- HfTaC2 (No. 166): DFT (PBEsol) volume per atom 12 Å^3/atom
- B4 MgSe, -2.4% biaxial strain in the (10-10) plane: r2SCAN meta-GGA volume per atom 26 Å^3/atom
- Au2HgSiS3Se (Cm): r2SCAN+D3(BJ)-ATM (remark: doubtful: it relaxed to a cell whose proportions differ from the given one's by over 8%) volume per atom 23 Å^3/atom
- KCdCl2Br (No. 123): SCAN+rVV10 volume per atom 29 Å^3/atom
- CaAg2P (No. 8): DFT-LDA volume per atom 21 Å^3/atom
- Ti3SeS (No. 63): DFT (PBEsol) volume per atom 17 Å^3/atom
- AlNi2In (No. 194): SevenNet-0 (machine-learned potential) volume per atom 15 Å^3/atom
- Sr4NiPtCu2P4 (No. 44), +2% biaxial strain in the (001) plane: r2SCAN meta-GGA volume per atom 21 Å^3/atom
- NbV2 (No. 227): r2SCAN meta-GGA volume per atom 15 Å^3/atom
- HfNbTi2C4 (Cmmm): TM volume per atom 11 Å^3/atom
- HfAu4 (No. 87), -0.5% uniaxial strain along [001]: r2SCAN+SOC volume per atom 18 Å^3/atom
- Ba3Sc4O9 (R-3), +4.5% biaxial strain in the (11-20) plane: PET-MAD-S 1.6 (machine-learned potential) volume per atom 15 Å^3/atom
- NiPdP (No. 189): vdW-DF2 volume per atom 15 Å^3/atom
- ZrPtSe2Te2 (Pm): rVV10 volume per atom 26 Å^3/atom
- Hf4InGaN2 (No. 187): DFT-LDA volume per atom 15 Å^3/atom
- In8P7As (R3m): GFN1-xTB (tight binding) volume per atom 27 Å^3/atom
- Tl2PdHgCl6 (No. 12): DFT-LDA volume per atom 24 Å^3/atom
- YSc3Al4Ge4 (No. 8): r2SCAN meta-GGA volume per atom 19 Å^3/atom
- N2S3O (No. 9), at 8 GPa: MACE-MPA-0+D3(BJ) (machine-learned potential) (remark: doubtful: it relaxed to a cell whose proportions differ from the given one's by over 8%) volume per atom 15 Å^3/atom
- ScPb (No. 63): HSE06 hybrid DFT volume per atom 25 Å^3/atom
- BSe (No. 164): optPBE-vdW volume per atom 17 Å^3/atom
- HfAgGa (No. 187): MS2 volume per atom 17 Å^3/atom
- Zn2Sc3InO8 (No. 166): MACE-MPA-0 (machine-learned potential) volume per atom 12 Å^3/atom
- Hf4S5Te3 (No. 6), -0.8% uniaxial strain along [100]: r2SCAN+D3(BJ) volume per atom 26 Å^3/atom
- Sb3AsS2Se4 (No. 8): MACE-MPA-0+D3(BJ) (machine-learned potential) volume per atom 25 Å^3/atom
- gamma-TiCu (No. 129), +1.5% biaxial strain in the (110) plane: r2SCAN-L volume per atom 15 Å^3/atom; vs lab value: unstrained TiCu (P4/nmm): volume 14.22 Å³/atom (diffraction)
- InGa3NAs3 (No. 6), +2% biaxial strain in the (010) plane: r2SCAN+D3(BJ) volume per atom 21 Å^3/atom
- HfMoGe (No. 62), +0.5% biaxial strain in the (010) plane: DFT (PBEsol) volume per atom 17 Å^3/atom
- NbNi2 (No. 71), +1.2% biaxial strain in the (001) plane: r2SCAN+rVV10 volume per atom 13 Å^3/atom
- Mo2SSe2Te (No. 160): r2SCAN+D3(BJ)-ATM volume per atom 21 Å^3/atom
- Ba2ZnAl (No. 160): HISS volume per atom 43 Å^3/atom
- cubic KTaO3, started as P4mm: DFT-LDA volume per atom 12 Å^3/atom; vs lab value: volume 12.69 Å³/atom (298 K, diffraction)